Sc2AlGaO6 [Cm], ε_biax = +1.2% in the (010) plane / PBE / atomic volume: 12 Å³ per atom
Ag2TeO3 [Pma2] / rev-vdW-DF2 / atomic volume: 15 Å³ per atom; vs measured: Ag2TeO3 (P21/c): volume 15.13 Å³/atom (diffraction)